Sr2HfTiO6 in Amm2, orthorhombic (-1.5% uniaxial deformation along [010]) was studied in MACE-MPA-0 (machine-learned potential), where its E_strain equals 2.124 meV per atom and its σ (uniaxial, tension positive) equals -3.401 GPa. CdInAlO4 in Imma, orthorhombic (+2.4% (001) biaxial strain, out-of-plane dimension fixed) was studied in DFT (PBE), where its reciprocal of the direction-averaged inverse hole effective mass equals 1.728 mₑ and its average in-plane stress (tensile positive) equals 6.426 GPa. A two-dimensional (2D) nanosheet of ZnBi2Te4 (isotropic in-plane strain of +2.4%) was studied in HSE06@PBE, where its calculated lowest direct bandgap equals 1.390 eV. Within DFT (PBE), BiGaO3 in C2/m (-0.8% uniaxial strain along [001]) is found to have an E_strain of 0.528 meV per atom and a σ (uniaxial, tension positive) of -1.327 GPa. Within revTPSS, Re2MoO9 in Cmmm, orthorhombic is found to have a calculated band gap E_g of 0.00 eV. As measured, unstrained LuVO4 (I41/amd) has a volume of 12.80 Å³/atom (298 K, diffraction). zircon LuVO4 (+3% uniaxial deformation along [001]) was studied in r2SCAN meta-GGA, where its cell volume per atom equals 12.9 A^3/atom. As measured, BaZrO3 (Pm-3m) has a volume of 14.73 Å³/atom (diffraction). cubic BaZrO3 in Pm-3m was studied in r2SCAN meta-GGA, where its cell volume per atom equals 15.0 A^3/atom. TiMo3Se4Te4 in Pm (+2.4% biaxial strain in the (001) plane, other dimensions held) was studied in rev-vdW-DF2, where its near-Fermi-level density of states (DOS, window half-width ≈ 0.4 eV) equals 0.522 states/eV per atom and its average in-plane stress (tensile positive) equals 3.470 GPa.